Q: What does MACE-MPA-0 (machine-learned potential) give for SnCdSe2 [P-4m2, #115]?
A: The heat of formation is -0.4 eV/atom.

Task: estimate the PET-MAD-S 1.6 (machine-learned potential) result for Hg3Cd4SeTe6 [R3m, #160].
Answer: lowest q = 0 optical phonon frequency ν_opt (minus sign if imaginary) 12.13 cm^-1

Q: What does MACE-MPA-0 (machine-learned potential) give for ringwoodite (magnesium orthosilicate) (+5.4% shear deformation between [001] and [110])?
A: The lowest q = 0 optical phonon frequency ν_opt (minus sign if imaginary) is 186.4 cm^-1.

Q: What does PBEsol give for CaPbF4 [R-3m, #166]?
A: The CBM effective mass is 0.58 m₀.

Task: estimate the PBE result for In3AlN4 [P-43m, #215].
Answer: CBM effective mass 0.06 m₀

Q: What does GLLB-SC give for Li4NCl [R-3m, #166] ((0001)-plane biaxial strain: -3%)?
A: The CBM effective mass is 0.48 m₀.

Q: What does PBE give for Ta3Ge2Si4 [C2] (+1% uniaxial strain along [100])?
A: The a is 4.923 Å, the b is 8.425 Å, the unit-cell parameter c is 6.655 Å, the ρ_calc is 9.630 g/cm³, the average nearest-neighbor distance ⟨d_NN⟩ is 2.599 Å and the shortest Ta–neighbor distance in the first coordination shell is 2.624 Å.

Task: estimate the HSE06 result for CrBr2 [P-3m1] (at 3 GPa).
Answer: net spin moment 1.3 Bohr magnetons per atom

Q: What does PBE give for CrVN2 [P63/mmc, #194] (remark: doubtful)?
A: The lowest q = 0 optical phonon frequency ν_opt (minus sign if imaginary) is 188.6 cm^-1.

Q: What does r2SCAN give for AlGaIn2O6 [Cm, #8] (uniaxial [010] strain of -3%)?
A: The CBM effective mass is 0.25 m₀.

Q: What does PBEsol give for PtCoFe2 [Pmmm, #47]?
A: The electronic density of states near the Fermi level (within about 0.2 eV) is 1.082 states/eV per atom, the average v_F is 2.954 10⁵ m/s, the spin polarization near E_F is -53.41 % and the maximum local spin moment is 2.660 μ_B.

In the lab, unstrained PbTiO3 (I4/m) shows a volume of 14.65 Å³/atom (293 K, diffraction).
Q: What does PBE give for pre-perovskite lead titanate (uniaxial [110] strain of +2%)?
A: The atomic volume is 15 Å³/atom.

Task: estimate the PBEsol result for ScTlMo2O8 [P-3m1] (+2.4% uniaxial strain along [0001], other dimensions held).
Answer: ΔE vs. the undeformed cell 0.656 meV atom⁻¹ and uniaxial stress (tension positive) 0.788 GPa

Task: estimate the PET-OMAD-S (machine-learned potential) result for Ag9InSbBi [P3m1, #156].
Answer: elastic stiffness c44 19.59 GPa

Q: What does LDA give for TiZrSi4 [Amm2, #38] ((001)-plane biaxial strain: +1.2%)?
A: The computed band-gap energy is 0.0 eV.

Q: What does PET-OMat-S (machine-learned potential) give for PdCoGe2 [P21, #4]?
A: The lowest q = 0 optical phonon frequency ν_opt (minus sign if imaginary) is 75.24 cm^-1.

Q: What does PET-MAD-S 1.6+D3(BJ) (machine-learned potential) give for zinc metastannate (ZnSnO3) [R3m, #160] ((0001)-plane biaxial strain: +2.4%)?
A: The lowest q = 0 optical phonon frequency ν_opt (minus sign if imaginary) is 127.8 cm^-1.

Task: estimate the MACE-MPA-0 (machine-learned potential) result for Ba2CaTi3O9 [Cmm2].
Answer: polycrystalline shear modulus in the Voigt-Reuss-Hill approximation 46.49 GPa, Young's modulus E in the Hill approximation 116.7 GPa, Poisson's ratio (Hill) 0.256, polycrystalline longitudinal elastic wave velocity v_l 5.279 km/s, polycrystalline shear wave velocity 3.025 km/s and Debye temperature from elastic constants 424.1 K

Task: estimate the MACE-MPA-0 (machine-learned potential) result for Pb2MgSe2Te [Imm2, #44] ((010)-plane biaxial strain: -1.5%).
Answer: atomic volume 28 Å³/atom

Task: estimate the SevenNet-l3i5 (machine-learned potential) result for Cu3SSe2 [P3m1, #156].
Answer: atomic volume 19 Å³/atom

Task: estimate the LDA result for GaAl2P3 [P3m1] (-0.8% biaxial strain in the (0001) plane).
Answer: hole effective mass (harmonic mean over directions) 0.288 m₀, ΔE vs. the undeformed cell 1.596 meV atom⁻¹ and average in-plane stress (tensile positive) -1.619 GPa

In experiments on RbBr (Fm-3m), the band gap is 7.2 eV (NaCl structure).
Task: estimate the LDA result for rock-salt rubidium bromide [Fm-3m, #225].
Answer: computed lowest direct bandgap 4.307 eV

Task: estimate the MACE-MPA-0 (machine-learned potential) result for Pd6GeSi2 [P-6, #174] ((0001) biaxial strain, ε_∥ = +3%, ε_⊥ = 0).
Answer: ΔE vs. the undeformed cell 25.82 meV atom⁻¹ and average in-plane stress (tensile positive) 8.424 GPa

Q: What does AM05 give for Ni6CoMn [P4/mmm, #123] ((001)-plane biaxial strain: -0.8%)?
A: The net spin moment is 1.1 Bohr magnetons per atom.